SCAN+rVV10 gives Mo2VSe2Te4 (P3m1) a largest spin moment on one atom of 1.294 μB. HSE predicts that Tl2TeCl4Br2 (I4/mmm) has a calculated smallest direct gap of 3.256 eV. HSE gives IrNiCu2 (C2/m) (+1% biaxial strain in the (100) plane) a calculated band gap of 0.00 eV. MACE-MPA-0 (machine-learned potential) gives CsInS2 (R-3m) an energy of formation of -0.85 eV/atom. r2SCAN+D3(BJ) gives TaMo3Se8 (P-6m2) (-1.6% biaxial strain in the (0001) plane) a strain normal to the (0001) plane of 0.646 %. HLE17 predicts that Ni2Al3 (I4/mmm) has a density of states within about 0.2 eV of the Fermi level of 0.259 states/eV per atom. LAK gives TiNi2Ga (P4/mmm) (-0.8% biaxial strain in the (001) plane) a density of states within about 0.2 eV of the Fermi level of 0.714 states/eV per atom and a mean Fermi velocity of 3.083 10⁵ m/s. r2SCAN+rVV10 gives wurtzite HgTe a volume of 35.0 Å³/atom. Measurements on HgTe (F-43m) find a volume of 33.85 Å³/atom (diffraction). GGA-PBEsol predicts that BaCa2InO4F (I4/mcm) has a volume of 14.5 Å³/atom. r2SCAN+rVV10 predicts that C18H10Cl2O2S2 (P-1) has a volume of 10.8 Å³/atom. Experiment gives it a volume of 11.20 Å³/atom (130 K, diffraction). GGA-PBEsol gives Ag2NiSn (P4/nmm) a bulk modulus of 119 GPa. HSE06+D3(BJ) gives C4H4I2HgN2 (C2/c) a mean electron mass of 0.58 m_e.